First-principles data

Task: estimate the r2SCAN result for hexagonal ordered W0.25Mo0.75C (P-6m2, No. 187).
Answer: lowest plasma frequency of any direction 3.56 eV, highest plasma frequency of any direction 4.07 eV, root-mean-square Fermi velocity 5.81 10⁵ m/s, resistivity times mean free path 19.1 10⁻¹⁶ Ω m², resistivity times mean free path, along the best axis 17.7 10⁻¹⁶ Ω m² and resistivity times mean free path, along the worst axis 22.6 10⁻¹⁶ Ω m²

Q: What does r²SCAN+rVV10 give for monoclinic Zn3SbBr3 (Pm, No. 6)?
A: The volume is 29.7 Å³/atom.

Task: estimate the r2SCAN result for KCu4Se3 (P4/mmm).
Answer: phonon-limited resistivity at 300 K 84.5 μΩ cm
In the lab, it shows a resistivity of 180 μΩ cm (single crystal, 300 K, dc four-probe).

Task: estimate the r2SCAN result for tetragonal CaCdGe2N4 (I-4, No. 82).
Answer: density-of-states mass of the electrons 0.20 mₑ, electron mass in the lightest direction 0.20 mₑ, electron mass in the heaviest direction 0.21 mₑ, electrons' distance to the next band at their edge 2.30 eV, density-of-states mass of the holes 6.76 mₑ and hole mass in the lightest direction 2.01 mₑ

Task: estimate the PBEsol result for Hf2BTe MAX phase.
Answer: logarithmic mean energy of the phonons that couple 20.4 meV, London penetration depth without defects 56 nm, coherence length without defects 571 nm and product of λ and the phonons' mean square energy 531 meV²

Task: estimate the r2SCAN result for cubic Rb2MnF6.
Answer: calculated band gap 3.73 eV

Task: estimate the r2SCAN result for monoclinic LiAgZnS2 (P2/m, No. 10).
Answer: electronic permittivity 6.41

Task: estimate the r²SCAN+rVV10 result for triclinic WSCl4 (P-1, No. 2).
Answer: formation energy -1.02 eV/atom

Q: What does r²SCAN+rVV10 give for trigonal CdSb2O6 (P-31m, No. 162)?
A: The formation energy is -1.60 eV/atom.

Task: estimate the anisotropic Eliashberg theory in r²SCAN result for B2 TiTc.
Answer: superconducting temperature by anisotropic Eliashberg theory in r2SCAN 1.0 K

Q: What does r²SCAN, of the electrons alone, at long wavelengths give for orthorhombic NaGaSeS (Fmmm, No. 69)?
A: The birefringence is 0.392 and the refractive index is 2.326.

Q: What does r²SCAN+rVV10 give for Ba2AcN2Cl (Cm) (no spin)?
A: The calculated least direct gap is 0.97 eV.